Ru₂O₅ (space group C2/m) / r2SCAN+rVV10 / volume per atom 11.1 A^3/atom
MgCd2FeSn2O8 (space group C2) / r2SCAN+U / volume per atom 12.8 A^3/atom
MnFeB (10-2) surface (space group C2/m) / r2SCAN / surface energy per unit area 2.52 J m-2
W₂O₅I₂ (space group C2/c) / G0W0 from r2SCAN, before the exciton / calculated fundamental gap from G0W0 without electron–hole interaction 0.95 eV
Mn₂Co₄SiAs (space group P4/mmm), double counting: fixed, kelvin: 600 / r2SCAN+DMFT at 600 K with a fixed double counting, paramagnetic / DMFT spectral gap in the paramagnetic state 0.0 eV / largest long-lived local moment of the paramagnet along a single axis from dynamical mean-field theory 3.45 μB / maximum DMFT instantaneous local moment √⟨m_z²⟩ 3.61 μB
Lu2MoO5 (space group C2/m) / r2SCAN / volume per atom 12.7 A^3/atom
ordered Ba₀.₄Sr₀.₆O (space group P-1) / r2SCAN / ΔEf -2.87 eV/atom
Cs₄SiBr₃ (space group P-42m) / diffusion Monte Carlo on cohesion (with LDA's fixed nodes, against r2SCAN) / DMC correction to the cohesive energy 0.11 eV/atom
Ta₃O₄N (space group P-3c1) / r2SCAN / ΔEf -2.47 eV/atom
SrInRuO₅ (space group P2₁2₁2₁) / r2SCAN / magnetic moment 0.00 Bohr magnetons per atom
Mg2FeGaMo2O8 (space group Pmma) / r2SCAN+U / shear elastic modulus 76 GPa / Young's modulus of elasticity 200 GPa
Cu4MgO3 (space group Pm) / r2SCAN / maximum on-site magnetic moment 0.61 μB / saturation magnetization 0.03 T / spin polarization ratio at the Fermi energy (absolute value) 17 % / ferromagnetic stabilization energy relative to the lowest competing magnetic order -36.5 meV per magnetic atom
FeInIrS5 (space group C2/m) / r2SCAN+rVV10 / calculated smallest direct band-gap energy Eg,dir 0.60 eV
KMo3O8 (space group C2/c), (001) surface / r2SCAN+U (remark: may be polar) / surface energy per unit area 0.55 J m-2
YGa₃N₄ (space group Pmn2₁) / r2SCAN / ΔEf -0.84 eV/atom
Y2C (space group P-3m1) / r2SCAN / ΔEf -0.40 eV/atom
Bi₂Ni₂S₅ (space group C2/m) / r2SCAN+rVV10 / maximum on-site magnetic moment 1.32 μB / saturation magnetization 0.00 T
Ag₃In(PO₄)₂ (space group C2/m) / derived from DFT (r2SCAN) / r²SCAN bandgap before the G₀W₀ correction 1.77 eV
LiCaB3As (space group I4/mmm) / HSE06 / calculated band gap 0.00 eV
CuRu2OI6 (space group P2/c) / r2SCAN+rVV10 / volume per atom 29.2 A^3/atom
Sc2O3 (space group Fddd), no spin / r2SCAN / density ρ 3.61 g/cm³ / E_coh per atom 7.02 eV/atom [lab value: Sc2O3 (Ia-3): density 3.9 g/cm³, cohesive energy 7.03 eV per atom (with the zero-point motion left in, extrapolated to 0 K, from enthalpies of formation and atomisation)]
NiCr₃O₆ (space group I4₁/amd) / r2SCAN+U / calculated band gap 0.00 eV
Y₂CrO₆ (space group C2/c) / r2SCAN / density ρ 4.90 g/cm³ / E_coh per atom 6.20 eV/atom
Cr(OH)Cl2·H2O (space group I41) / r2SCAN+U / maximum on-site magnetic moment 2.44 μB / saturation magnetization 0.28 T / ferromagnetic stabilization energy relative to the lowest competing magnetic order 1 meV per magnetic atom